Ru₅CuAl₆ in Immm, neutral O in an interstitial position, 24-atom cell, from the pure elements / MACE-MPA-0 (machine-learned potential) / defect formation energy -0.6 eV
HfNb₂IrO₈ in Cmmm, (010) surface plane, 10.2 Å film / DFT-HSE06 (remark: doubtful: the run may have ended in a false, metastable or unconverged electronic or spin state) / calculated band gap 0.0 eV
Ti₄SnTe₈ in F4̄3m / DFT-r2SCAN (remark: doubtful; without LO-TO splitting) / top optical phonon 233 cm-1
Sr4BiBr5 in C2/m, (010) surface, 9.2 Å film / DFT-PBEsol / ionization energy 3.8 eV
Fe₂IrAl₃ in P4/mmm, (110) surface plane, 6.2 Å film / DFT-PBEsol / net moment 0.6 μB/atom
MgHgZn₂S₄ in R3m / r²SCAN+SOC / mean electron mass 0.18 m_e
Cu5Ge in C2/m, (100) surface, 15.3 Å film / r²SCAN+SOC / calculated band gap 0.0 eV
Ni4AlGe in Pmc21, In substituting for Al, 1 in 4 / DFT-HSE06 / substitution energy 1.7 eV
MnFe₂Co₂Ni₇ in P4̄m2 / DFT-PBEsol / lattice constant a 3.505 Å / lattice constant c 10.41 Å
LaAlSi₂ in P3̄m1 / PET-MAD-S 1.6 (machine-learned potential) / volume 22 Å³/atom; vs measured: volume 21.80 Å³/atom (diffraction)
RuNi4Al5 in P4/m, neutral Ru-on-Ni antisite, 30-atom cell / DFT-HSE06 / density of states within about 0.4 eV of the Fermi level 0.317 states/eV per atom
A15 V₃Pd in Pm3̄n, Li at the vanadium position, 1 in 24 / DFT-HSE06 / density of states within about 0.4 eV of the Fermi level 0.793 states/eV per atom
MnFeSi in P3m1, neutral Si antisite on the Mn site (14-fold site), 36-atom cell, from the pure elements / PET-OMat-S (machine-learned potential) (remark: not the ground state) / defect formation energy -0.3 eV
KLiSO₄ in P6₃, N at the O position (2-fold site), 1 in 24 / r²SCAN+rVV10 / net spin moment of the cell 1 μB / largest spin moment on one atom 0.485 μB
Zr₃RuZn₂ in P3̄m1, (101̄0) surface plane, 12.0 Å film / r²SCAN+SOC / work function 3.8 eV
BaRu₂AsP in I4mm, neutral interstitial P, 25-atom cell, from the pure elements / MACE-MPA-0 (machine-learned potential) (remark: doubtful) / defect formation energy 0.4 eV